Simulation summary

With DFT (r2SCAN), we obtain for Al$_5$RhY [#123] a theoretical band gap of 0.00 eV.

Calculations on Ti$_5$Al$_4$ScN$_{10}$ [#156] with DFT (r2SCAN) yield a theoretical band gap of 0.00 eV.

With DD-r²SCANH with spin-orbit coupling, we obtain for Re$_2$CrCa$_2$O$_{12}$ [#15] a theoretical band gap of 5.59 eV.

With vdW-DF3-opt2, we obtain for Na4Li2GeSbS2 [Pm] a theoretical band gap of 0.00 eV.

Calculations on Cu$_3$ThLaBaSb$_4$ [#24] with r²SCAN+rVV10 yield a theoretical band gap of 0.15 eV.

Calculations on Y$_2$CS [#166] with hybrid DFT (HSE06) yield a theoretical band gap of 0.43 eV.

Calculations on SnZnBaS$_4$ [#40] with r²SCAN+rVV10 yield a theoretical band gap of 2.69 eV. Experimentally, SnZnBaS4 (orthorhombic, Fdd2) has a band gap of 3.25 eV.

Calculations on Ga$_3$AsP$_2$ [#186] with hybrid DFT (HSE06) yield a theoretical band gap of 1.93 eV.

Calculations on Ba3MgTiWO9 [P63mc] with hybrid DFT (HSE06) yield a theoretical band gap of 4.44 eV.

With DFT (r2SCAN), we obtain for GaNaCs$_2$OS$_2$ [#14] a theoretical band gap of 3.00 eV.

Calculations on alpha-LiSiON with GW (G0W0@r²SCAN) yield a theoretical band gap of 8.33 eV.

With hybrid DFT (HSE06), we obtain for SnAl$_4$Ga$_2$LiAs$_7$ [#160] a theoretical band gap of 1.59 eV.

With r²SCANh, we obtain for SnCaLi$_2$GeTe$_4$ [#8] a theoretical band gap of 1.47 eV.

With hybrid DFT (HSE06), we obtain for AlAs [P42/mnm] a theoretical band gap of 2.07 eV. Measurements on AlAs (zinc blende, F-43m) find a band gap of 2.15 eV (300 K, indirect).

Calculations on UCsO$_3$ [#221] with DFT (r2SCAN) yield a theoretical band gap of 1.59 eV.

With DD-RSH-CAM with spin-orbit coupling, we obtain for MgNaBr$_2$Cl [#62] a theoretical band gap of 6.83 eV.

With r²SCAN+U, we obtain for VIn$_3$O$_4$ [#173] a theoretical band gap of 1.07 eV.

Calculations on NaScS2 [R-3m] with DFT (r2SCAN) yield a theoretical band gap of 2.06 eV.

With hybrid DFT (HSE06), we obtain for Ta$_3$Y$_2$SmO$_{12}$ [#15] (remark: 4f levels left out) a theoretical band gap of 5.73 eV.

With r²SCAN0, we obtain for NaHoF4 [I41/a] (remark: 4f levels left out) a theoretical band gap of 10.52 eV.

Calculations on Al$_2$Co$_4$MnSc [#123] with DFT (r2SCAN) yield a theoretical band gap of 0.00 eV.

With hybrid DFT (HSE06), we obtain for Sn$_{19}$Zn$_4$Sr$_3$Ba [#146] a theoretical band gap of 0.24 eV.

Calculations on AlTi$_2$C MAX phase with DFT (r2SCAN) yield a theoretical band gap of 0.00 eV. As measured, it has a band gap of 0 eV (MAX phase, a metal, no gap).

With HSEsol, we obtain for HgMgS$_2$ [#166] a theoretical band gap of 2.42 eV.

Calculations on SnMgAg$_2$Se$_4$ [#7] with hybrid DFT (HSE06) yield a theoretical band gap of 1.42 eV.

Calculations on Hg2TaNbO6 [P3] with hybrid DFT (HSE06) yield a theoretical band gap of 3.24 eV.

With HSEsol, we obtain for WVO$_4$ [#13] a theoretical band gap of 1.34 eV.

With DD-r²SCANH with spin-orbit coupling, we obtain for BeZn$_2$CdTe$_4$ [#115] a theoretical band gap of 2.34 eV.

With GW (G0W0@r²SCAN), we obtain for Sn$_2$Cs$_6$O$_7$ [#14] (start: r²SCAN) a theoretical band gap of 4.85 eV.

With GW (G0W0@r²SCAN), we obtain for BeGeN$_2$ [#115] (start: r²SCAN) a theoretical band gap of 4.92 eV. Experiment gives BeGeN2 (Pmc21) a band gap of 4.9 eV (powder, diffuse reflectance).

With hybrid DFT (HSE06), we obtain for hafnium oxysulfide (HfOS) [#62] a theoretical band gap of 3.17 eV.

With DFT (r2SCAN), we obtain for RuTi$_2$Li [#225] a theoretical band gap of 0.00 eV.